Calculated properties

We ran PBEsol on CGe3Si6 (R3m, no. 160) and found that its unit-cell parameter a is 3.749 Å, its unit cell dimension c is 46.25 Å, its density is 3.526 g/cm^3, its mean distance to the closest neighbouring atom is 2.238 Å and its shortest interatomic contact is 1.907 Å.
We ran TASK on In substituting for Ca in CaSO4 (I41/a) (1 in 8) and found that its total spin moment per cell is 1.01 μ_B and its max. atomic spin moment ms is 0.543 μ_B.
When the (010) surface of WInO4 (P21/c) (7.2 Å film) is calculated with PET-OMat-S (machine-learned potential), the E_surf is 1.2 J m-2.
When an AgAu2RhSc4(11-20) slab (R-3m, no. 166) (film thickness 9.4 Å) is calculated with HSE06, the WF is 3.5 eV.
When Na2Nb2Se3Te (Cm, no. 8) is calculated with PBEsol, the cell volume per atom is 21 Å³/atom.
When an AgInLa4(110) slab (P4/mmm, no. 123) (film thickness 5.5 Å) is calculated with r²SCAN, the WF is 3.1 eV.
We ran r2SCAN+rVV10 on Pd_Pt (4-fold site) in Ca2Pt3Si4Ti (C222, no. 21) (1/9 substitution) and found that its substitutional energy is 0.7 eV.
We ran HSE06 on Cd3Hg2Mg2S8Zn (Pm, no. 6) and found that its enthalpy of formation is -0.8 eV per atom.
We ran HSE03 on the (100) surface of In4GaNAs4 (I-4) (18.2 Å film) and found that its calculated E_gap is 0.9 eV.
We ran HSE06 on the (100) surface of Zr2ZnN (Cmcm) (8.1 Å film) and found that its WF is 3.1 eV.
We ran HSE06 on an AsNiSc2(010) slab (Amm2, no. 38) (film thickness 9.1 Å) and found that its WF is 3.9 eV.
We ran r2SCAN+SOC on Pt_Ir[0] in BaGa2IrPt (P4/nmm, no. 129) (cell size N_atoms = 30) and found that its DOS within ~0.4 eV of EF is 0.427 states/eV per atom.
When monoclinic diarsenic triselenide (P2_1/c, no. 14) is calculated with r2SCAN+D3(BJ), the unit-cell parameter a is 4.342 Å, the b is 9.995 Å and the unit cell dimension c is 12.79 Å. Experimentally, it has a = 4.284 Å (X-ray diffraction, on the paper's own axes).
When Va_Te[0] (next to 2 V and 1 Zr) in a sheet of Te6VZr2 (27-atom supercell, referenced to the pure elements) is calculated with MACE-MPA-0 (machine-learned potential), the defect formation energy is 1.2 eV.
When a C3HfTaV(110) slab (I4mm, no. 107) (film thickness 6.6 Å) is calculated with HSE06, the WF is 3.4 eV.
We ran MS0 on a (100) thin film of MoTa3W2 (slab thickness of about 8 Å, surface indexed in the ordered cell) and found that its WF is 3.9 eV.